Computed values

Q: What does r2SCAN give for GaNNb3 (Cmcm, No. 63)?
A: The atomic volume is 14.5 Å3/atom.

Q: What does PBEsol give for AuCoO2 (R-3m, No. 166)?
A: The atomic volume is 10.8 Å3/atom.

Task: estimate the rigid-ion Morse (force field) result for Ba6ScAl3O12 (Amm2).
Answer: atomic volume 15.2 Å3/atom

Q: What does r2SCAN give for S8SrW6 (R-3, No. 148) (remark: doubtful: the cell's symmetry or starting geometry may have kept it from a lower structure)?
A: The atomic volume is 19.3 Å3/atom.

Q: What does r2SCAN give for Sr2Ca2Sn3PbTe8 (C2/m)?
A: The atomic volume is 34.5 Å3/atom.

Q: What does LDA give for Pb6S2SeTe3 (Pmmm, No. 47)?
A: The atomic volume is 28.7 Å3/atom.

Task: estimate the MACE-MPA-0 (machine-learned potential) result for Fe3Ir (Fm-3m).
Answer: atomic volume 12.9 Å3/atom

Task: estimate the PBEsol result for Ba2Mg2OP2 (I4/mmm, No. 139).
Answer: atomic volume 21.9 Å3/atom

Task: estimate the r2SCAN result for Fe4S5Se (C2, No. 5).
Answer: atomic volume 14.1 Å3/atom

Q: What does HSE06 give for CuAg3Zn2Si2S8 (C2)?
A: The atomic volume is 20.3 Å3/atom.

Task: estimate the r2SCAN result for MgSc2Hf (R-3m).
Answer: atomic volume 23.7 Å3/atom

Q: What does PET-OMAD-S (machine-learned potential) give for In4PAsSb2 (Amm2)?
A: The atomic volume is 30.5 Å3/atom.

Q: What does LAK give for Ag3KS3SeZr (R3m, No. 160)?
A: The atomic volume is 29.2 Å3/atom.

Task: estimate the MACE-MPA-0 (machine-learned potential) result for Y2ScCu3 (P4/mmm).
Answer: atomic volume 20.0 Å3/atom

Q: What does HSE06 give for Zr2Si (P-62m)?
A: The atomic volume is 19.6 Å3/atom.
In experiments on Zr2Si (I4/mcm), the volume is 19.39 Å³/atom (diffraction).

Task: estimate the r2SCAN+SOC result for Al2LaRh (Cmcm, No. 63).
Answer: atomic volume 20.7 Å3/atom

Task: estimate the PBEsol result for Fe2Co3Pt2 (C2/m).
Answer: atomic volume 12.2 Å3/atom

Q: What does PBEsol give for InPd2Ti2 (P4/mbm, No. 127)?
A: The atomic volume is 16.6 Å3/atom.

Q: What does r2SCAN give for H6K2Mn (Fm-3m, No. 225)?
A: The atomic volume is 15.0 Å3/atom.

Q: What does MS0 give for AsBaNa3Sb2Sr2 (Amm2, No. 38)?
A: The atomic volume is 31.7 Å3/atom.

Q: What does LDA give for CuOSZn (P3m1, No. 156)?
A: The atomic volume is 13.8 Å3/atom.

Task: estimate the MACE-MPA-0+D3(BJ) (machine-learned potential) result for O3SnSr (R-3c, No. 167).
Answer: atomic volume 13.5 Å3/atom
Experimentally, O3SnSr (Pnma) has a volume of 13.13 Å³/atom (diffraction).

Q: What does PBEsol give for OPb2Ti5V (Cm, No. 8)?
A: The atomic volume is 15.8 Å3/atom.

Q: What does PET-OMAD-S (machine-learned potential) give for NbW2 (Cmmm, No. 65)?
A: The atomic volume is 16.2 Å3/atom.

Q: What does MACE-MPA-0 (machine-learned potential) give for KCo2Se2 (I4/mmm)?
A: The atomic volume is 20.4 Å3/atom.

Task: estimate the PET-OMat-S (machine-learned potential) result for hexagonal H3LaO3 (P6_3/m, No. 176).
Answer: atomic volume 10.4 Å3/atom

Q: What does r2SCAN give for Cd5S3SeTe (Imm2)?
A: The atomic volume is 27.9 Å3/atom.

Task: estimate the r2SCAN result for Ti6CuGa2 (P-62m).
Answer: atomic volume 16.1 Å3/atom

Q: What does PET-MAD-S 1.6 (machine-learned potential) give for BiPdTe (P2_13, No. 198)?
A: The atomic volume is 25.4 Å3/atom.

Task: estimate the PBEsol result for Rh3Ti (Pm-3m, No. 221).
Answer: atomic volume 13.7 Å3/atom
In the lab, Rh3Ti (Pm-3m) shows a volume of 13.96 Å³/atom (diffraction).

Task: estimate the HSE06 result for Al2As2BN (Cm, No. 8).
Answer: atomic volume 15.1 Å3/atom

Task: estimate the MACE-MPA-0 (machine-learned potential) result for TaVP2O10 (P4mm).
Answer: atomic volume 12.2 Å3/atom